First-principles data

r²SCAN+rVV10 run on Ir4Cd2B3 (Amm2) finished: formation energy per atom = -0.21 eV/atom
r²SCAN run on rhombohedral barium cerate finished: formation energy per atom = -3.42 eV/atom [lab value: BaCeO3 (Pnma): formation enthalpy -1690 kJ/mol (298.15 K, solution calorimetry in HCl + KI)]
r²SCAN run on YCuSe2 (No. 14) finished: formation energy per atom = -1.42 eV/atom
r²SCAN run on ReIrPt2 (No. 194) finished: formation energy per atom = 0.02 eV/atom